First-principles data

cubic Sc-Zr-Rh-Cu compound ScZrRhCu (F-43m, no. 216), +1.5% biaxial strain in the (001) plane
functional: vdW-DF3-opt2
volume: 17.1 Å³/atom

W2Al (I4/mmm)
functional: DFT-LDA
volume: 15.1 Å³/atom

trigonal sodium thallium gold telluride (NaTlAu2Te2) (P-3m1, no. 164)
functional: DFT (PBEsol)
calculated band gap: 0.00 eV

tetragonal Nb-Pt compound Nb2Pt (I4/mcm, no. 140), -1.6% biaxial strain in the (001) plane
functional: MS-PBEl
density of states within about 0.2 eV of the Fermi level: 0.863 states/eV per atom
energy relative to the unstrained cell: 13.99 meV/atom
mean in-plane stress, positive in tension: -7.756 GPa

tetragonal Nb-Au compound Nb3Au2 (I4/mmm, no. 139), +3% uniaxial strain along [100], other dimensions held
functional: DFT (PBEsol)
lowest optical phonon at the zone centre (negative if imaginary): 89.00 cm⁻¹

monoclinic lutetium vanadium oxide (LuVO4) (P2/c, no. 13)
functional: DD-r2SCANH
calculated smallest direct gap: 3.892 eV
expt.: LuVO4 (I41/amd): band gap = 3.8 eV (single crystal)

rhombohedral lutetium aluminum gallium nitride (Lu2Al2GaN5) (R-3m, no. 166), -2.4% uniaxial strain along [1-100]
functional: DFT (PBEsol)
remark: without LO-TO splitting
top optical phonon: 718 cm-1

triclinic francium silver gold sulfide (Fr2Ag3Au3S4) (P-1, no. 2)
functional: DFT (PBEsol)
mean electron mass: 0.36 m_e

RuGe (Pm-3m)
functional: PET-OMAD-S (machine-learned potential)
bulk modulus: 218 GPa

tetragonal scandium hafnium phosphide (ScHfP2) (P4/mmm, no. 123)
functional: DFT (PBEsol)
bulk modulus: 130 GPa

LaSc2In3Te6 (Cm)
functional: TM
remark: doubtful: it includes the strain energy of another functional's geometry
energy of formation: -0.86 eV/atom

NbS (I41md)
functional: DFT (PBEsol)
resistivity times mean free path, ρλ (in the basal plane): 9.325 10⁻¹⁶ Ω m²
resistivity times mean free path, ρλ (along c): 16.16 10⁻¹⁶ Ω m²

PtNi (R-3m), -1% biaxial strain in the (11-20) plane
functional: LDA+SOC
density of states within about 0.2 eV of the Fermi level: 1.638 states/eV per atom
largest spin moment on one atom: 0.670 μB
largest orbital moment on one atom, in size: 0.061 μB
expt.: unstrained Ni0.5Pt0.5 (alloy, Fm-3m): ordered moment = 0.28 μB (for Ni, magnetic diffuse neutron scattering)

rhombohedral Ga5In3P2As6 (R3m, no. 160), +3.6% shear strain between [1-100] and [0001]
functional: r2SCAN+D4
energy relative to the unstrained cell: 3.246 meV/atom
shear stress: 1.194 GPa

SrIr2As2 (I4/mmm)
functional: PET-MAD-S 1.6 (machine-learned potential)
bulk modulus: 89 GPa

fluorite CaF2, +2.25% shear strain between [001] and [110]
functional: DFT (PBEsol)
lowest optical phonon at the zone centre (negative if imaginary): 238.1 cm⁻¹
mean lattice thermal conductivity at 300 K: 8.411 W/(m K)
mean lattice thermal conductivity at 300 K with a single isotope of each element: 8.448 W/(m K)
expt.: unstrained CaF2 (Fm-3m): thermal conductivity = 10 W/(m K) (295 K)